Computed values

We ran RPBE on HfZrSe4 in P4/mmm and found that its calculated bandgap is 0.00 eV.

When Y4GaAlAs6 in P3m1 is calculated with HSE03, the calculated bandgap is 1.03 eV.

We ran HSE06@PBE on zirconium oxysulfide in P213, cubic and found that its calculated bandgap is 3.78 eV.

When Li4H4SeSO10 in P1 (+1% uniaxial strain along [100]) is calculated with HSE06@PBE, the calculated bandgap is 6.40 eV.

When Li3Al2GaO6 in C2/m is calculated with DFT-PBEsol, the calculated bandgap is 5.16 eV.

When VSn2 in Fddd, orthorhombic (uniaxial strain ∥ [010]: +0.8%) is calculated with DFT (LDA), the calculated bandgap is 0.00 eV.

We ran B3LYP on magnesium tin nitride in P3m1, trigonal and found that its calculated bandgap is 1.14 eV. In the lab, MgSnN2 (alloy, Fm-3m) shows a band gap of 2.3 eV.

When Zr3Se2S4 in P-1 (+1% biaxial strain in the (001) plane) is calculated with r2SCAN+D3(BJ), the calculated bandgap is 0.98 eV.

We ran DFT-PBEsol on Pb3Hg2Te5 in C2/m (-2.4% biaxial strain in the (100) plane) and found that its calculated bandgap is 0.00 eV.

We ran HSE06@PBE on Rb6ClBr5 in C2/m, monoclinic (+0.5% (100) biaxial strain) and found that its calculated bandgap is 5.25 eV.

When clinoenstatite-type magnesium metagermanate (P = 1.5 GPa) is calculated with PBEsol+D3(BJ), the calculated bandgap is 2.46 eV. When MgGeO3 (Pbca) at ambient pressure is measured, the optical gap is 5.68 eV (polycrystal, 295 K, diffuse reflectance).

When cubic perovskite rubidium cadmium fluoride ([001]–[110] shear strain: +1.5%) is calculated with DFT-PBEsol, the calculated bandgap is 3.02 eV.

When Hf4Se7Te in Pm, monoclinic (+3% (001) biaxial strain) is calculated with B3LYP, the calculated bandgap is 1.18 eV.

We ran DFT-PBE on Ge5Si3 in Amm2 (at 5 GPa) and found that its calculated bandgap is 0.36 eV.

When GeSiO4 in Cc, monoclinic (-2.4% (001) biaxial strain) is calculated with HSE06@PBE, the calculated bandgap is 6.31 eV.

We ran DFT-PBE on Sr2ZrSnO6 in P4/mmm and found that its calculated bandgap is 2.80 eV.